* MnRh3Zn4 in P4/mmm: r²SCAN+SOC orbital moment μ_L of Mn for spins parallel to the c axis 0.003 μ_B, Mn orbital moment for magnetization along the a axis 0.019 μ_B
* T-YNbO4, W_Nb: DD-RSH-CAM trap level E_t − E_v (0/1-) 5.33 eV, trap depth E_c − E_t (0/1-) 1.30 eV
* tetragonal TbPO4, C_O, in the growth regime where the defect forms most readily: r²SCAN with HSE06 band edges (remark: further charges may be stable) ΔE_f(q = +3) with the Fermi energy at the VBM -0.33 eV
* NaZnAs in P4/nmm: HSE06+SOC 600 K conductivity-to-relaxation-time ratio (undoped) 6.3e-05 ×10¹⁸ per Ω m s, 900 K conductivity-to-relaxation-time ratio (undoped) 0.0054 ×10¹⁸ per Ω m s
* TiTa2Au in P4mm, Au-197 Mossbauer data: r²SCAN electric quadrupole splitting at the gold nucleus -2.33 mm/s, V_zz at the Au nucleus -22.0 ×10²¹ V/m², EFG asymmetry parameter η at the Au site 0.00
* CsScMo2O8 in P-3m1, interstitial O, in the growth that favours it most: r²SCAN with HSE06 band edges ΔE_f(q = +2) with the Fermi energy at the VBM 0.22 eV, ΔE_f(q = +1) with the Fermi energy at the VBM 0.69 eV
* Ti2Fe3Ir in P63/mmc, 193Ir Mössbauer spectrum: r²SCAN electric quadrupole splitting at the iridium nucleus -2.38 mm/s, V_zz at the Ir nucleus -15.4 ×10²¹ V/m², EFG asymmetry parameter η at the Ir site 0.00
* chalcopyrite CuGaSe2, geometry: r2SCAN: G0W0 from HSE06 calculated bandgap energy 1.7 eV; vs lab value: band gap = 1.67 eV (chalcopyrite)
* BaCu2GeS4 in P3_121, geometry: r2SCAN: G0W0 from r²SCAN calculated minimum vertical gap between the valence and conduction bands 2.41 eV; vs lab value: band gap = 2.49 eV (UV-vis diffuse reflectance)
* Ba3SrZn2W2O12 in R3m, La_Ba, 3a (0, 0, 0.5), allowed μ_i giving the lowest defect ΔH_f: r²SCAN with HSE06 band edges (remark: further charges may be stable) ΔE_f(q = +1) with the Fermi energy at the VBM -3.03 eV, ΔE_f(q = 0) with the Fermi energy at the VBM 0.82 eV
* Fe5Al2 in R-3m: r²SCAN+SOC orbital moment μ_L of Al for spins parallel to the c axis -0.002 μ_B, Al orbital moment for magnetization along the a axis -0.002 μ_B
* Ba12Pd6Sn in Im-3: r²SCAN E above hull 41 meV/atom, E_coh per atom 3.24 eV per atom, Fermi-level density of states 0.66 per eV per atom, bare Sommerfeld coefficient 29.6 mJ/(mol K²)
* ScNiPtZn in I-4m2: r²SCAN EFG asymmetry parameter η at the Pt site 0.00
* Ba2Sc2(B2O5)(BO3)2 in C2/c, absolute temperature 300 K: r²SCAN phonon frequency at which cumulative κ_lat reaches 90% of the total 271 cm^-1
* Y5Te2 in C2/c: r²SCAN+rVV10 intraband plasma frequency 1.38 eV, v_F,rms 1.75 ×10⁵ m/s, ρλ 48.1 ×10⁻¹⁶ Ω m², minimum plasma energy ħω_p 1.15 eV, maximum plasma frequency 1.56 eV, resistivity–mean free path product along the best axis 38.2 ×10⁻¹⁶ Ω m²
* LaRuSbO6 in P312: HSE06 calculated minimum vertical gap between the valence and conduction bands 2.03 eV
* Na2IrCuH6 in P-3m1: r²SCAN V_zz at the Ir nucleus 2.73 ×10²¹ V/m², EFG asymmetry parameter η at the Ir site 0.00
* Li2MnVSe4 in P2/m: r²SCAN V quadrupolar coupling constant C_Q (absolute value) 5.72 MHz, V NQR frequency ν_NQR (highest line) 1.18 MHz
* Ca2AuAl7 in P4mm: r²SCAN V_zz at the Au nucleus -16.2 ×10²¹ V/m², EFG asymmetry parameter η at the Au site 0.00, Au quadrupolar coupling constant C_Q (absolute value) 215 MHz, Au NQR frequency ν_NQR (highest line) 107 MHz
* orthorhombic SrHfO3 in Pnma, Hf_i, in the growth regime where the defect forms most readily: r²SCAN with HSE06 band edges formation energy ΔE_f with the Fermi level at the center of the bandgap 0.86 eV
* C4H4N2NiO10V4 in Cmcm: r²SCAN+rVV10 shifted to the HSE06 gap α at 589 nm (direct transitions only) 24 per μm
* FrAuO2 in Cmcm: r²SCAN+rVV10 V_zz at the Au nucleus -14.6 ×10²¹ V/m², EFG asymmetry parameter η at the Au site 0.72, Au quadrupolar coupling constant C_Q (absolute value) 192 MHz, Au NQR frequency ν_NQR (highest line) 104 MHz
* CaPtAu in Imma: r²SCAN V_zz at the Pt nucleus -26.9 ×10²¹ V/m², EFG asymmetry parameter η at the Pt site 0.08
* a-Ti0.7Sn0.3O2 gate dielectric on 4H-SiC: r²SCAN (remark: a learned potential made the glass) insulator density 4.020 g/cm^3, insulator's high-frequency relative permittivity ε_∞ 4.193
* Ca2PtSb2 in C2/m: r²SCAN+rVV10 magnetization M 0.0 μ_B/atom
* Zr3VFe8 in R3m: r²SCAN+SOC MAE per unit volume 0.52 MJ/m³, magnetocrystalline energy 0.063 meV per magnetic atom, μ₀H_a 1.5 T, magnetic hardness parameter √(K/(μ₀M_s²)) 0.92, theoretical limit of the magnetic energy product (BH)_max 156 kJ/m³
* Li2NiAlO4 in P2/m: r²SCAN+U hole effective mass along b 6.0 mₑ, effective mass of holes at 9° to the a-axis 6.6 mₑ, hole effective mass at 9° from the c* axis 22 mₑ
* Cs3AlGe2O7 in C2/c, holes: r²SCAN+SOC (remark: The holes are so heavy that they may hop rather than move in bands, which the calculation assumes) maximum S²σ/τ at 600 K 3.9 ×10¹⁰ W/(m K² s), maximum S²σ/τ at 900 K 3.8 ×10¹⁰ W/(m K² s)
* La4IrIn in C2/c: r²SCAN V_zz at the Ir nucleus 40.5 ×10²¹ V/m², EFG asymmetry parameter η at the Ir site 0.24, Ir quadrupolar coupling constant C_Q (absolute value) 798 MHz, Ir NQR frequency ν_NQR (highest line) 403 MHz
* Ca2Rh4PtB4 in Fmmm: r²SCAN V_zz at the Pt nucleus 24.2 ×10²¹ V/m², EFG asymmetry parameter η at the Pt site 0.60
* CuB0.357Al0.643Se2 in I-42d, chemically disordered alloy: HSE06 calculated bowing parameter b of the energy gap 0.87 eV
* LaTa3O9 in Pnma, absolute temperature 300 K: r²SCAN percentage contribution of four-phonon processes to the scattering of heat-carrying phonons 7, percentage contribution of tunneling to thermal conductivity 33